First-principles data

- rhombohedral MgMnO2 (R-3m): DFT (PBEsol) (remark: not the ground state) calculated band-gap energy 0.51 eV
- tetragonal Ba3Zr2SnO9 (P4/mmm), at 4 GPa: r2SCAN meta-GGA calculated band-gap energy 3.62 eV
- cubic MgNi2Ga (Fm-3m): WC calculated band-gap energy 0.00 eV
- trigonal zirconium silicate (P321), on the lattice of GeSiO4: PBE0@PBE calculated band-gap energy 6.90 eV; vs observed: unstrained ZrSiO4 (I41/amd): band gap 7.1 eV (estimate from synchrotron-excited luminescence spectra)
- rhombohedral NaAuC2N2 (R-3): HSE06 hybrid DFT calculated band-gap energy 2.23 eV
- trigonal WMoSTe3 (P3m1), -2% uniaxial strain along [11-20]: DFT-LDA calculated band-gap energy 0.41 eV
- tetragonal LiTl3Ga3Bi (P4mm): r2SCAN+rVV10 calculated band-gap energy 0.00 eV
- rhombohedral InBGaAl2N5 (R3m): DFT (PBEsol) calculated band-gap energy 1.09 eV